First-principles data

[DFT (r2SCAN)] Al2O3 in R3m, no. 160, silicon replacing aluminum (6-fold site), 1/14 substitution: calculated largest Eg near the Fermi energy = 4.748 eV, calculated energy separation between the highest filled and lowest empty states = 0.000 eV [measured: undoped Al2O3 (phase not stated): band gap 8.7 eV]
[HSE06@PBE] Sr2GaTaO6 in I4/m, no. 87, neutral oxygen monovacancy (6-fold site), simulation box of 30 atoms: calculated largest Eg near the Fermi energy = 3.294 eV, calculated energy separation between the highest filled and lowest empty states = 3.294 eV
[r²SCAN+D3(BJ)] Sb6SeTe8 in Cm, no. 8, arsenic replacing tellurium (site 5 of 5), 4.17% As doping: calculated largest Eg near the Fermi energy = 0.323 eV, calculated energy separation between the highest filled and lowest empty states = 0.000 eV
[HSE03] LiSi2N3 in Cmc21: calculated largest Eg near the Fermi energy = 6.259 eV, calculated energy separation between the highest filled and lowest empty states = 6.259 eV [measured: band gap 6.4 eV (powder)]
[DFT-LDA] Pb2SnTiO6 in Pm, no. 6, neutral oxygen monovacancy (next to 2 Sn), simulation box of 30 atoms: calculated largest Eg near the Fermi energy = 1.043 eV, calculated energy separation between the highest filled and lowest empty states = 1.043 eV
[DFT (PBEsol)] InAlN2 in P3m1, neutral In vacancy, 36-atom cell: calculated largest Eg near the Fermi energy = 0.569 eV, calculated energy separation between the highest filled and lowest empty states = 0.000 eV [measured: Al0.5In0.5N (alloy, wurtzite, P63mc): optical gap 2.56 eV (film, sputtered on sapphire, degenerate n-type 10^20-10^21 cm-3, Burstein-Moss shifted)]
[hybrid DFT (HSE06)] tetragonal CsPb2Br5 in I4/mcm, Rb substituting for Cs, 1 in 4: calculated largest Eg near the Fermi energy = 4.012 eV, calculated energy separation between the highest filled and lowest empty states = 4.012 eV [measured: undoped CsPb2Br5 (tetragonal layered, I4/mcm): optical gap 3.54 eV (powder, solid-state electronic absorption)]
[SCAN] SiO2 in C2: calculated largest Eg near the Fermi energy = 6.321 eV, calculated energy separation between the highest filled and lowest empty states = 6.321 eV [measured: SiO2 (phase not stated): band gap 9.0 eV (300 K)]
[optB88-vdW] HfSSe in P3m1, no. 156, neutral interstitial sulfur, simulation box of 27 atoms: calculated largest Eg near the Fermi energy = 0.711 eV, calculated energy separation between the highest filled and lowest empty states = 0.711 eV
[PBE0] MgNiO2 in R-3m, no. 166, neutral magnesium monovacancy, simulation box of 28 atoms: calculated largest Eg near the Fermi energy = 3.405 eV, calculated energy separation between the highest filled and lowest empty states = 0.887 eV, M_tot per cell = 12 μ_B, largest atomic spin magnetic moment = 1.702 μ_B
[vdW-DF-C09] ordered Mg0.5Zn0.5O in P4/mmm, no. 123, indium replacing zinc, 25% In doping: calculated largest Eg near the Fermi energy = 0.780 eV, calculated energy separation between the highest filled and lowest empty states = 0.000 eV [measured: Mg0.5Zn0.5O (alloy): band gap 4.5 eV (film, metastable solid solution)]
[B3LYP] HfTi2VO8 in P2, no. 3 (remark: doubtful): calculated largest Eg near the Fermi energy = 2.403 eV
[DFT (PBEsol)] β-CaB2H8 in P4_2/m, no. 84, zinc replacing boron, 12.5% Zn doping: calculated largest Eg near the Fermi energy = 1.984 eV, calculated energy separation between the highest filled and lowest empty states = 0.121 eV
[r²SCAN+D3(BJ)] Hf2SSe3 in P-3m1, Bi substituting for S, 1 in 6: calculated largest Eg near the Fermi energy = 0.504 eV, calculated energy separation between the highest filled and lowest empty states = 0.000 eV [measured: undoped Hf2SSe3 (alloy, P-3m1): band gap 1.35 eV (300 K, optical absorption edge)]
[HSE03] GeSi2N4 in Pm, no. 6: calculated largest Eg near the Fermi energy = 4.984 eV, calculated energy separation between the highest filled and lowest empty states = 4.984 eV
[DFT-LDA] ordered Sn0.125Si0.875C in F-43m, no. 216: calculated largest Eg near the Fermi energy = 1.396 eV, calculated energy separation between the highest filled and lowest empty states = 1.396 eV
[HSE03] 6H-CdI2 in P3m1, no. 156: calculated largest Eg near the Fermi energy = 2.953 eV, calculated energy separation between the highest filled and lowest empty states = 2.953 eV [measured: CdI2 (phase not stated): band gap 3.5 eV]
[DFT (PBEsol)] ordered W0.5Mo0.5S2, 2D sheet, in-plane strain εxx = εyy = +1%: calculated largest Eg near the Fermi energy = 1.694 eV, calculated energy separation between the highest filled and lowest empty states = 1.694 eV
[DFT (PBEsol)] Be3Te2S in Cc, no. 9, boron replacing beryllium (site 3 of 3), 1/18 substitution: calculated largest Eg near the Fermi energy = 1.769 eV, calculated energy separation between the highest filled and lowest empty states = 0.000 eV
[HSE06@PBE] 15R-SiC: calculated largest Eg near the Fermi energy = 2.899 eV, calculated energy separation between the highest filled and lowest empty states = 2.899 eV [measured: band gap 3.0 eV (15R, indirect)]
[PW91] willemite-II Si3N4 in I-43d, C substituting for N, 1 in 16: calculated largest Eg near the Fermi energy = 2.543 eV [measured: undoped Si3N4 (amorphous): band gap 5.0 eV (stoichiometric)]
[DFT-LDA] ordered Ge1.5Si1.5N4 in R3, no. 146, neutral germanium-on-silicon antisite defect, simulation box of 28 atoms: calculated largest Eg near the Fermi energy = 3.075 eV, calculated energy separation between the highest filled and lowest empty states = 3.075 eV
[DFT (PBE)] spinel CdAl2S4, neutral interstitial aluminum, simulation box of 28 atoms: calculated largest Eg near the Fermi energy = 1.064 eV, calculated energy separation between the highest filled and lowest empty states = 0.000 eV [measured: undoped CdAl2S4 (I-4): band gap 3.82 eV (single crystal, 295 K, transmittance and reflectance)]
[DFT (PBE)] Ti3Si3N8 in P-6, no. 174, antimony replacing titanium, 1/6 substitution: calculated largest Eg near the Fermi energy = 1.850 eV, calculated energy separation between the highest filled and lowest empty states = 0.000 eV
[HSEsol] ordered K0.5Na0.5MgAs in P4mm, no. 99: calculated largest Eg near the Fermi energy = 1.651 eV, calculated energy separation between the highest filled and lowest empty states = 1.651 eV
[B3LYP] ordered Mg0.5Cd0.5S0.5Se0.5 in P3m1, no. 156: calculated largest Eg near the Fermi energy = 3.225 eV, calculated energy separation between the highest filled and lowest empty states = 3.225 eV
[vdW-DF] wurtzite ZnSe, neutral hydrogen interstitial defect, simulation box of 36 atoms: calculated largest Eg near the Fermi energy = 0.956 eV, calculated energy separation between the highest filled and lowest empty states = 0.507 eV [measured: undoped ZnSe (wurtzite, P63mc): band gap 2.8 eV]
[hybrid DFT (HSE06)] Sb2SSeTe, 2D sheet: calculated largest Eg near the Fermi energy = 1.370 eV, calculated energy separation between the highest filled and lowest empty states = 1.370 eV
[DFT (r2SCAN)] InAu7O4 in C2/m, no. 12: calculated largest Eg near the Fermi energy = 0.687 eV, calculated energy separation between the highest filled and lowest empty states = 0.687 eV
[MS2] SiC7 in P-42m, no. 111, neutral carbon monovacancy (site 2 of 3), 32-atom simulation cell, -1% equibiaxial strain parallel to (001) (remark: doubtful): calculated largest Eg near the Fermi energy = 1.203 eV
[HSE06@PBE] ordered Mg0.25Zn0.75O in Amm2, no. 38, neutral magnesium-on-zinc antisite defect (site 1 of 2), simulation box of 32 atoms: calculated largest Eg near the Fermi energy = 3.122 eV, calculated energy separation between the highest filled and lowest empty states = 3.122 eV [measured: Mg0.25Zn0.75O (alloy, P63mc): band gap 3.83 eV (film, optical absorption)]
[HSEsol] ZrSiC2 in P3m1, no. 156: calculated largest Eg near the Fermi energy = 1.823 eV, calculated energy separation between the highest filled and lowest empty states = 1.823 eV